DFT results

| formula | space group | case | experimental value | functional | remark | result |
|---|---|---|---|---|---|---|
| W2Mo2S2Te5Se | Cm | - | - | r²SCAN+D3(BJ) | - | cell volume per atom 23.5 Å³ per atom |
| Pd3IrGe4 | C2/m | - | - | HSE06 | - | cell volume per atom 16.3 Å³ per atom |
| ZnInGaSnN4 | Aem2 | Cm order with 100% unlike pairs | - | r2SCAN | - | hole effective mass m_h* harmonically averaged over directions 0.196 m_0; total-energy difference E − E(ordered Pm) -42.43 meV per atom |
| MgMnBr6 | P312 | - | - | PBEsol | - | D_calc 4.685 g/cm³; mean nearest-neighbour distance 2.464 Å; a-axis lattice constant 6.259 Å; c-axis length 5.837 Å; average Br-site bond length (2 nearest neighbors) 2.559 Å |
| BeZnPb2As4 | Ama2 | - | - | HSE06 | - | theoretical electronic band gap 0.00 eV |
| PbAs2S4 | R-3m | - | - | LDA | - | enthalpy of formation -0.36 eV per atom |
| Fe2Pd3Pt3 | Fmmm | - | - | HSE06 | - | cell volume per atom 14.6 Å³ per atom |
| GaAl2N3 | Imm2 | - | GaAl2N3 (alloy, P63mc): refractive index 2.176 (film, in the basal plane, prism coupling at 632.8 nm) | HSE06+BSE | - | spectral reflectance at 589 nm 15.90 %; index of refraction at 589 nm 2.326 |
| Sn6TeSe | Pmm2 | - | - | HSE06 | - | theoretical electronic band gap 0.00 eV |
| AuAg | I4_1/amd | started as I41/amd | - | HSE06 | - | average DOS within approximately ±0.2 eV of the Fermi level 0.233 states/eV per atom; Fermi velocity averaged over the Fermi surface 14.23 10⁵ m/s |
| MgCdCl2 | P6_3/mmc | - | - | TASK | - | hole effective mass m_h* harmonically averaged over directions 0.318 m_0 |
| Cu2HgGeSe3Te | Cm | +3.6% uniaxial strain along [010] | - | HSE06 | doubtful | theoretical electronic band gap 0.28 eV |
| elpasolite Cs2NaYbCl6 | - | - | - | PBEsol | doubtful | hole effective mass m_h* harmonically averaged over directions 1.708 m_0 |
| NbPt3S8 | P-3m1 | - | - | rev-vdW-DF2 | - | average DOS within approximately ±0.4 eV of the Fermi level 0.224 states/eV per atom |
| Sr2HfTiO6 | P4/mmm | at 5 GPa | - | MACE-MPA-0 (machine-learned potential) | - | cell volume per atom 12.9 Å³ per atom |
| Y2FeC2 | C2/m | spins ferromagnetic | - | r2SCAN | doubtful: it includes the strain energy of another functional's geometry | enthalpy of formation -0.35 eV per atom |
| Zn4ScAlO7 | P6_3/mmc | - | - | MACE-MPA-0 (machine-learned potential) | - | enthalpy of formation -2.27 eV per atom |
| Si5S6 | C2/m | +1.6% uniaxial strain along [100] | - | PET-OMAD-S (machine-learned potential) | - | strain energy 1.023 meV per atom; uniaxial tensile stress (negative in compression) 1.181 GPa |
| Mn2N | Pnnm | +2% biaxial strain in the (001) plane | - | PBEsol+DMFT | - | maximum PM-phase persistent d-shell moment 3.072 Bohr magnetons; largest instantaneous d-shell magnetic moment 3.397 Bohr magnetons |
| cubic NbC | - | +0.8% biaxial strain in the (110) plane | - | r2SCAN | - | average DOS within approximately ±0.2 eV of the Fermi level 0.357 states/eV per atom; Fermi velocity averaged over the Fermi surface 8.308 10⁵ m/s; strain energy 2.846 meV per atom; ⟨σ_∥⟩ (tension positive) 5.070 GPa |
| Hf2RuAl3 | P6_3/mmc | - | - | HSE06 | without LO-TO splitting | highest Γ-point phonon frequency 492 1/cm |
| Hf4AuCu2Ga | R-3m | - | - | HSE06 | - | theoretical electronic band gap 0.00 eV |
| ZrRuSb | P31m | - | - | AM05 | - | cell volume per atom 18.5 Å³ per atom |
| B1 CdO | - | - | density 8150 kg/m³ (cubic, 298 K), a = 4.694 Å (cubic) | r2SCAN | - | D_calc 8.088 g/cm³; mean nearest-neighbour distance 2.362 Å; a-axis lattice constant 4.725 Å; average Cd-site bond length (6 nearest neighbors) 2.362 Å |
| MgVI4 | P2/m | - | - | vdW-DF-cx | - | cell volume per atom 31.8 Å³ per atom |
| In6PBi2Sb3 | Cm | - | - | r2SCAN | - | cell volume per atom 34.6 Å³ per atom |
| Hf2Ti2Cr3N7 | R3m | at 12 GPa | - | vdW-DF | - | theoretical electronic band gap 0.00 eV |
| RhAgNiAl5 | P3m1 | - | - | PBEsol | - | cell volume per atom 15.1 Å³ per atom |
| Cu8In2SnPbSb4 | Cmmm | - | - | r2SCAN | doubtful | average DOS within approximately ±0.4 eV of the Fermi level 0.410 states/eV per atom |
| monoclinic CoGe | - | - | - | rVV10 | - | enthalpy of formation -0.13 eV per atom |
| YPdP | P-6m2 | - | - | r2SCAN | - | cell volume per atom 18.9 Å³ per atom |
| BaSe2Mo2O11 | Cmc2_1 | +0.75% biaxial strain in the (010) plane | - | HSE06@PBE | - | theoretical minimum direct energy gap 4.288 eV |